tetragonal UPdSb₂ in P4/nmm, biaxially strained by +2% in the (001) plane by HSE12s => theoretical band gap 0.0 eV
CsAuS in Cmcm by PBEsol => energy of formation -0.8 eV per atom
orthorhombic FeCo₄Pt₆Cu in Pmm2 by EAM (force field) => shear modulus (Hill average) 62.41 GPa, Young's modulus (Hill average) 171.4 GPa, Poisson's ratio (Hill average) 0.373, longitudinal speed of sound in a polycrystal 4.331 km/s, transverse speed of sound in a polycrystal 1.949 km/s, elastic Debye temperature 279.4 K
monoclinic InGaAl₈As₄Bi₆ in Pm, cell parameters taken from InGaAl₈As₄Sb₆ by PBEsol => theoretical band gap 0.0 eV
orthorhombic SrIrPd in Imma, cell parameters taken from SrIrNi by PBEsol => density of states within about 0.2 eV of the Fermi level 0.563 states/eV per atom, shear modulus (Hill average) 74.15 GPa, Young's modulus (Hill average) 197.5 GPa, Poisson's ratio (Hill average) 0.332, longitudinal speed of sound in a polycrystal 4.890 km/s, transverse speed of sound in a polycrystal 2.454 km/s
orthorhombic TaMnIrNi in Pmmm, cell parameters taken from VMnIrNi by r2SCAN (remark: doubtful) => orbital moment of the most magnetic element 0.017 μB
cubic ZrCu₃S₄ in P4̄3m by OFR2 => volume 21 Å³ per atom
monoclinic SrCd₂Br₆ in C2/m by SevenNet-l3i5+D3(BJ) (machine-learned potential) => energy of formation -1.4 eV per atom
PuS in P63/mmc, started as wurtzite by SevenNet-0 (machine-learned potential) => volume 27 Å³ per atom [experiment: PuS (Fm-3m): volume = 21.27 Å³/atom (diffraction)]
rhombohedral Sr₂BiI in R3̄m by r2SCAN => bulk modulus 22 GPa
Pb4SSe2Te in R3m by r2SCAN => volume 30 Å³ per atom
CuSn2Bi in P21/m, on the lattice of AgSn2Bi by PBEsol => mean distance to the nearest neighbour 2.893 Å, mean distance from the Cu site to its 9 nearest neighbours 2.974 Å
tetragonal CoCuO₄ in I4₁md by MS0 (remark: doubtful: the run may have ended in a false, metastable or unconverged electronic or spin state) => largest spin moment on one atom 0.710 μB
orthorhombic PdCo₂PtGe₂ in Amm2 by MACE-MPA-0 (machine-learned potential) => volume 14 Å³ per atom
tetragonal In₂BiSe in P4/mmm by PET-OMat-S (machine-learned potential) => energy of formation -0.2 eV per atom
tetragonal Nb₅Mo₄Fe in P4/mmm by SevenNet-l3i5 (machine-learned potential) => bulk modulus 204 GPa
monoclinic Mg₂GeSiO₆ in Cc, +2.4% [001] uniaxial strain by MACE-MPA-0 (machine-learned potential) => energy relative to the unstrained cell 3.205 meV/atom, uniaxial stress, positive in tension 3.670 GPa
trigonal AgLi₂LaBi₂ in P3̄m1 by PBEsol => lowest optical phonon at the zone centre (negative if imaginary) 39.39 cm⁻¹
orthorhombic PtAu₂Cu₄ in Cmmm by MACE-MPA-0 (machine-learned potential) => energy of formation 0.0 eV per atom
delta-Lu₆UO₁₂ by r2SCANh => theoretical smallest direct gap 2.967 eV
CoAu5In2Bi2 in P3m1, at 2 GPa by PBEsol (remark: doubtful) => density of states within about 0.2 eV of the Fermi level 0.475 states/eV per atom
triclinic C₉H₇P₃ in P1̄, biaxially strained by -1% in the (001) plane by HSE06+D3 => longest distance from P to its first shell of neighbours 1.820 Å, strain normal to the (001) plane 0.622 %
cubic NbWMo₂ in Fm3̄m by mBEEF => theoretical band gap 0.0 eV
hexagonal aluminum antimonide in P6₃/mmc by HSE06 (remark: doubtful: it includes the strain energy of another functional's geometry) => energy of formation 0.0 eV per atom [experiment: AlSb (F-43m): formation enthalpy = -50.4 kJ/mol (298 K, tabulated standard enthalpy)]